DFT results

Nb3Ti2Mo in Amm2, no. 38, at the lattice parameters of Nb3W2Mo by r2SCAN meta-GGA -> mean distance to the nearest neighbour 2.732 Å, mean distance from the Ti site to its 8 nearest neighbours 2.809 Å
Ac4N2TeSeI2 in Cm, no. 8 by DFT (PBEsol) (remark: doubtful) -> mean electronic relative permittivity 6.659, long-wavelength refractive index (mean over directions) 2.580
2H-AuAlO2 in P6_3/mmc, no. 194 by DFT (PBEsol) -> volume 11 Å³/atom
Co3PtN in Pm-3m, no. 221 by PBEsol+SOC -> net magnetic moment 1.0 μB/atom
Ca6MgCd3In2 in I4mm, no. 107, at the lattice parameters of Ca6MgCd3Al2 by HSE03 -> theoretical band gap 0.0 eV
PbGe in Imm2, no. 44 by OFR2 -> density of states within about 0.2 eV of the Fermi level 0.156 states/eV per atom
rhombohedral barium bismuth oxide by DFT (PBEsol) (remark: without LO-TO splitting) -> highest zone-center phonon frequency 480 cm-1; vs expt.: BaBiO3 (monoclinic distorted perovskite, C2/m): highest zone-centre phonon = 570 cm⁻¹ (Raman scattering)
TaSi3Ge4 in R3m, no. 160 by DFT-LDA -> theoretical band gap 0.0 eV
tetragonal palladium monoxide in P4_2/mmc, no. 131, +1% uniaxial deformation along [001] by optB86b-vdW -> volume 13 Å³/atom; vs expt.: unstrained PdO (P42/mmc): volume = 12.23 Å³/atom (diffraction)
Sr2CdSe3 in Immm, no. 71 by DFT-LDA -> mean electron effective mass 0.16 m_e
WCu3Al4 in Cmmm, no. 65 by MACE-MPA-0 (machine-learned potential) -> volume 14 Å³/atom
Hf2Mo in Cmcm, +2% uniaxial strain along [010] by HSE06 hybrid DFT -> volume 20 Å³/atom